Benchmark for C10H16F6N10O2Si (P-1)

Volume
- experiment: 9.43 Å³/atom (295 K, diffraction)
- calculated, r2SCAN+rVV10: 8.89 Å³/atom